As measured, In2O3 (R-3c) has a volume of 12.61 Å³/atom (diffraction). GGA-PBE gives rh-indium sesquioxide a volume of 13 Å³/atom.
SCAN predicts that the (11-20) surface of K2PtSi2 (space group P-3m1) (11.5 Å film) has an electron affinity of 3.5 eV.